Simulation summary

We ran PBEsol+D3 on C12H16CdN2Se8 (C2/m) (remark: doubtful: it includes the strain energy of another functional's geometry) and found that its heat of formation is 0.12 eV/atom.
When Cu3Sn (P63/mmc) is calculated with PET-MAD-S 1.6 (machine-learned potential), the volume is 14.1 Å^3/atom. Experiment gives Cu3Sn (Cmcm) a volume of 14.29 Å³/atom (293 K, diffraction).